Computed values

Task: estimate the PET-OMat-S (machine-learned potential) result for ZrHfRu in #107.
Answer: formation energy -0.44 eV/atom

Task: estimate the r2SCAN+D3(BJ)-ATM result for LaZrNbO6 in #149.
Answer: lowest optical phonon at the zone centre (negative if imaginary) 62.42 cm⁻¹, mean electronic relative permittivity 4.388, long-wavelength refractive index (mean over directions) 2.095 and birefringence (extraordinary less ordinary index) -0.197

Q: What does r2SCAN+D4 give for ordered Hg0.4Cd0.6S0.8Se0.2 in #160 (remark: doubtful: the gap is so narrow that the bands may be inverted)?
A: The mean electron effective mass is 0.06 m_e.

Task: estimate the HSE06 result for FrCs3At4 in #229.
Answer: longitudinal speed of sound in a polycrystal 1.741 km/s, transverse speed of sound in a polycrystal 0.995 km/s and elastic Debye temperature 87.15 K

Q: What does r2SCAN give for Cs2LiGaCl6 in #225 (at 1 GPa)?
A: The lattice constant a is 10.02 Å, the density is 3.661 g/cm³, the mean distance to the nearest neighbour is 2.642 Å and the mean distance from the Ga site to its 6 nearest neighbours is 2.385 Å.

Task: estimate the revTPSS result for 3R-ScCuO2 (remark: doubtful: it includes the strain energy of another functional's geometry).
Answer: formation energy -2.31 eV/atom

Task: estimate the rev-vdW-DF2 result for MnFe2Ni in R-3m.
Answer: net magnetic moment 2.18 μB/atom

Task: estimate the MS0 result for Hf4GaGeC2 in #187 (remark: doubtful: it includes the strain energy of another functional's geometry).
Answer: formation energy -0.81 eV/atom

Task: estimate the PET-OMAD-S (machine-learned potential) result for β-tungsten.
Answer: volume 15.9 Å³/atom
Experimentally, it has a volume of 16.42 Å³/atom (diffraction).

Q: What does r2SCAN+D3(BJ)-ATM give for MgScNS in #123?
A: The highest zone-centre vibration of the computed cell is 512.4 cm⁻¹.

Q: What does r2SCAN give for RuWCN in Pmn21?
A: The volume is 10.3 Å³/atom.

Task: estimate the PBEsol result for IrRh in #166.
Answer: density of states within about 0.2 eV of the Fermi level 1.123 states/eV per atom, mean Fermi velocity 6.162 10⁵ m/s, Drude plasma energy (mean over directions) 9.842 eV, Drude plasma energy (in the basal plane) 9.971 eV, Drude plasma energy (along c) 9.577 eV and resistivity times mean free path, ρλ (mean over directions) 3.601 10⁻¹⁶ Ω m²

Q: What does MACE-MPA-0 (machine-learned potential) give for MnTlSn in #107?
A: The formation energy is 0.27 eV/atom.

Task: estimate the r2SCAN result for ordered CaMgAu2Al0.5Ga0.5 in #21 (-4.5% biaxial strain in the (010) plane).
Answer: energy relative to the unstrained cell 24.15 meV/atom and mean in-plane stress, positive in tension -4.429 GPa

Task: estimate the rev-vdW-DF2 result for NbW in Pmm2.
Answer: density of states within about 0.2 eV of the Fermi level 0.932 states/eV per atom

Task: estimate the PET-OMAD-S (machine-learned potential) result for V5Mo2 in I4/mmm.
Answer: volume 13.6 Å³/atom

Q: What does HSE06 give for BaHOBr in #186 (on the lattice of SrHOBr) (remark: without LO-TO splitting)?
A: The highest zone-center phonon frequency is 3817 cm-1.

Task: estimate the HSE06 result for TiPt4Al in #65.
Answer: volume 15.0 Å³/atom

Q: What does PBEsol give for LiScNiSn in #216 (remark: doubtful)?
A: The mean electronic relative permittivity is 21.74 and the long-wavelength refractive index (mean over directions) is 4.663.

Task: estimate the r2SCAN result for NbNi3 in #59.
Answer: lowest optical phonon at the zone centre (negative if imaginary) 142.0 cm⁻¹

Task: estimate the SCAN result for MgSc2In in Fm-3m.
Answer: density of states within about 0.2 eV of the Fermi level 0.827 states/eV per atom and mean Fermi velocity 2.553 10⁵ m/s

Q: What does r2SCAN give for Ag2CuSn in #47?
A: The volume is 17.3 Å³/atom.

Task: estimate the PET-MAD-S 1.6+D3(BJ) (machine-learned potential) result for ordered Ga0.5Al0.5P0.5As0.5 in #160 (-3% uniaxial strain along [0001]).
Answer: energy relative to the unstrained cell 8.502 meV/atom and uniaxial stress, positive in tension -4.303 GPa

Q: What does WC give for SrPd2In in #194 (remark: doubtful: it includes the strain energy of another functional's geometry)?
A: The formation energy is -0.63 eV/atom.

Task: estimate the PET-MAD-S 1.6+D3(BJ) (machine-learned potential) result for RbAsTe2 in R3m.
Answer: elastic constant C44 21.09 GPa, Poisson's ratio (Hill average) 0.274, longitudinal speed of sound in a polycrystal 3.246 km/s, transverse speed of sound in a polycrystal 1.812 km/s and elastic Debye temperature 187.1 K

Task: estimate the HSE06+BSE result for SrMgO4 in #5.
Answer: binding energy of the lowest direct exciton 2.915 eV and energy of the lowest bright exciton 4.555 eV

Q: What does MACE-MPA-0 (machine-learned potential) give for TiRuGe in #189 (remark: doubtful: it relaxed to a cell whose proportions differ from the given one's by over 8%)?
A: The volume is 15.1 Å³/atom.

Q: What does r2SCAN give for Cd2Hg3STe4 in Cm (-1.6% uniaxial strain along [010]) (remark: without LO-TO splitting)?
A: The highest zone-center phonon frequency is 255 cm-1.

Q: What does PET-MAD-S 1.6 (machine-learned potential) give for HfRu2B2 in #139 (remark: without LO-TO splitting)?
A: The highest zone-center phonon frequency is 510 cm-1.

Task: estimate the RS-DDH result for KRb4CuO2Se in #123.
Answer: theoretical smallest direct gap 3.297 eV

Q: What does PET-MAD-S 1.6 (machine-learned potential) give for Pd3PtPb4 in #6?
A: The bulk modulus is 82 GPa.

Q: What does HSE06+D3(BJ) give for β-selenium(IV) oxide (-0.8% biaxial strain in the (001) plane) (remark: without LO-TO splitting)?
A: The highest zone-center phonon frequency is 962 cm-1.